First-principles data

Within full matrix elements in PBEsol, on HSE06's bands, TlTmS2 (space group R-3m) is found to have a μp (full-matrix-element calculation) of 83 cm² V⁻¹ s⁻¹.

the (0 1 0) LiMgScWN4 surface (space group Pc) was studied in r2SCAN, where its IP equals 4.81 eV.

In experiments on MgSiN2 (wurtzite-type superstructure, orthorhombic, Pna21), the band gap is 5.6 eV (powder, X-ray absorption and emission spectroscopy). chalcopyrite MgSiN2 was studied in GW (G0W0@r2SCAN), where its computed electronic band gap equals 5.52 eV.

Within r2SCAN, CaScAsF2 (space group P6_3mc) is found to have a computed electronic band gap of 1.51 eV.